orthorhombic CsAuMgTe2 [Cmme, no. 67], -3% isotropic strain within the (010) plane
functional: DFT (PBEsol)
cell volume per atom: 33.2 A^3/atom

full-Heusler TaFe2Al [Fm-3m, no. 225], +0.8% isotropic strain within the (110) plane
functional: EAM (force field)
cell volume per atom: 13.7 A^3/atom

rhombohedral CsYO2 [R-3m, no. 166]
functional: r2SCAN meta-GGA
cell volume per atom: 18.6 A^3/atom

Ti3Ga [Pm-3n]
functional: DFT-LDA
cell volume per atom: 15.1 A^3/atom
experiment: Ti3Ga (P63/mmc): volume = 16.54 Å³/atom (diffraction)

rhombohedral MgCd3STe3 [R3m, no. 160]
functional: r2SCAN meta-GGA
cell volume per atom: 32.2 A^3/atom

trigonal InGa5Bi6 [P3m1, no. 156], 4 GPa
functional: DFT (PBEsol)
cell volume per atom: 30.2 A^3/atom

rhombohedral Sc2GeTe [R-3m, no. 166]
functional: revTPSS
cell volume per atom: 22.5 A^3/atom

Sn2Ge3S2Te3 [Cm], +0.5% uniaxial strain along [100]
functional: DFT (PBEsol)
cell volume per atom: 25.3 A^3/atom